First-principles data

With LDA, we obtain for AlIn2YN4 (space group I-4m2, No. 119) a calculated E_gap of 0.0 eV.
With r2SCAN, we obtain for Al2LuLaO6 (space group R32, No. 155) (remark: doubtful) a direction-averaged hole mass m_h (harmonic mean) of 0.967 mₑ.
In experiments on unstrained Cu2CoSnS4 (tetragonal, I-42m), the density is 4.577 g/cm³ (calculated from lattice parameters, X-ray). With PBEsol, we obtain for Cu2CoSnS4 (space group Fmm2) (+3% uniaxial strain along [010]) an a-axis lattice constant of 7.537 Å, a b-axis length of 7.796 Å, a cell length c of 10.27 Å, a theoretical density of 4.766 g/cc, an average nearest-neighbor distance of 2.260 Å and a smallest first-neighbour distance of cobalt of 2.213 Å.
Calculations on ordered Si0.5Ge0.5C (space group P-6m2, No. 187) with GFN1-xTB (tight binding) (remark: doubtful: it relaxed to a cell whose proportions differ from the given one's by over 8%; without LO-TO splitting) yield a highest Γ-point phonon frequency of 882 1/cm.
Calculations on Pb2Ni3F10 (space group C2/m) with r2SCAN yield a maximum local spin moment of 1.760 μ_B.
With optB88-vdW, we obtain for NbTaO5 (space group C2/m, No. 12) (at 6 gigapascals) a calculated lowest direct band-gap energy E_dir of 2.272 eV.
Calculations on YSc4N5 (space group R-3m, No. 166) with MACE-MPA-0 (machine-learned potential) (remark: without LO-TO splitting) yield a highest Γ-point phonon frequency of 628 1/cm.
As measured, PtO2 (phase not stated) has a formation enthalpy of -0.46287 eV/atom (298 K). With r2SCAN, we obtain for rutile PtO2 (space group P42/mnm) an E_f of -0.6 eV/atom.
As measured, unstrained SiO2 (P3221) has a volume of 12.56 Å³/atom (diffraction). Calculations on SiO2 (space group I4/mmm) (-3% uniaxial strain along [100]) with non-SCC DFTB (tight binding) yield an atomic volume of 16 Å³ per atom.
Calculations on a free-standing 2D crystal of ordered Sn0.5Ge0.5S2 (uniaxially strained in-plane by -1%, normal to a shortest lattice vector) with WC yield a conduction band minimum below the vacuum level of 5.9 eV.
Calculations on CoPt2Ni (space group Cm) (-0.5% uniaxial strain along [100]) with PBEsol yield a net magnetic moment μ of 0.8 μ_B/atom.
Calculations on LaBi2FeO6 (space group R3) with PET-OMat-S (machine-learned potential) yield a stiffness matrix element C11 of 138.4 GPa, a stiffness matrix element C12 of 115.7 GPa, a stiffness matrix element C13 of 51.43 GPa, a stiffness matrix element C33 of 100.3 GPa and a stiffness matrix element C44 of 25.18 GPa.